Simulation summary

compound  space group  system  functional  remark  electron affinity [eV]  measured
ZrO2  P42/nmc  (100) surface, 7.2 Å film  LDA  -  2.8  ZrO2 (phase not stated): electron affinity = 2.5 eV
wurtzite AlP  P63mc  (10-10) surface, 6.7 Å film  HSE06  -  3.7  -
α-silver gallium oxide (11-20)  R-3m, rhombohedral  film thickness 4.5 Å  GGA-PBEsol  -  4.4  -
Bi2GeSb2SnTe8  -  2D slab  HSEsol  doubtful  4.3  -
stishovite (SiO2)  P42/mnm  (001) surface, 9.4 Å film  r²SCAN+rVV10  -  3.8  SiO2 (phase not stated): electron affinity = 0.9 eV
ZrSiO4  I41/amd  (110) surface, 9.4 Å film  GGA-PBEsol  -  3.5  -
ScInF6  R-3  (10-10) surface, 8.1 Å film  r²SCAN  doubtful: the cells may differ in a second way, such as a distortion that only some of them made, so their differences needn't come from the stated change  4.9  -
ordered K0.5Na0.5I (11-20)  R-3m, rhombohedral  film thickness 4.7 Å  PW91  -  1.3  -
BiSbSe2Te  -  neutral Bi-on-Sb antisite in a sheet, 20-atom cell  PBE0@PBE  -  4.1  -
rutile (titanium dioxide)  -  (110) face, film thickness 12.9 Å  GGA-PBE  -  5.4  TiO2 (rutile, P42/mnm): electron affinity = 4 eV (single crystal, derived from Au barrier height, assuming effective mass 9 m0, Au Schottky barrier)
ordered Al0.75Ga0.25P (010)  Cm, monoclinic  film thickness 9.6 Å  PBE+D3(BJ)  -  3.8  -
zincblende zinc sulfide (110)  -  film thickness 15.2 Å  GGA-PBE  -  3.6  electron affinity = 3.8 eV ((110) face, photoemission ionisation energy minus band gap)
yttrium niobate (YNbO4)  P2_1, monoclinic  (100) face, film thickness 10.4 Å  GGA-PBEsol  -  4.0  -
cadmium chloride (CdCl2)  P-4m2, tetragonal  2D slab, 2L  PBE+D3(BJ)  -  4.5  -
BiSb3Sn2Te8  Pm, monoclinic  2D slab, 2L  PBE0@PBE  -  4.0  -
BrCuTe2  -  2D slab  PBE+D3  -  4.2  -
InGa4P3As2  R3m  (11-20) surface, 6.0 Å film  GGA-PBE  -  4.7  -
magnesium germanium nitride (MgGeN2)  P3m1, trigonal  (11-20) face, film thickness 6.5 Å  PBE+D3(BJ)  -  3.9  -
rhombohedral perovskite AlBiO3 (11-20)  -  film thickness 10.8 Å  GGA-PBE  -  3.3  -
GeSiO4  P-421m  (100) surface, 8.7 Å film  HSE06@PBE  -  5.1  -
chalcopyrite copper gallium diselenide (110)  -  film thickness 4.0 Å  LDA  -  3.7  CuGaSe2 (I-42d): electron affinity = 4 eV
AgO4I  I-42m  (100) surface, 7.8 Å film  r²SCAN  -  6.2  -
boron phosphide (BP)  P-6m2, hexagonal  2D slab, 2L  rev-vdW-DF2  doubtful  4.6  -
thallium fluoride-I  P4/nmm, tetragonal  2D slab, 4L  LDA  -  3.0  -